First-principles data

In2AlP2As (#119) was studied in GFN1-xTB (tight binding), where its volume equals 24.8 A^3/atom.

Within SevenNet-0 (machine-learned potential), SiGeO4 (F-43m) is found to have a volume of 19.1 A^3/atom.

Within PBE+D3(BJ), InGaS2 (#160) is found to have a volume of 23.7 A^3/atom.

Mg2Hg (#62) was studied in DFT-PBEsol, where its volume equals 20.7 A^3/atom. As measured, it has a volume of 21.05 Å³/atom (diffraction).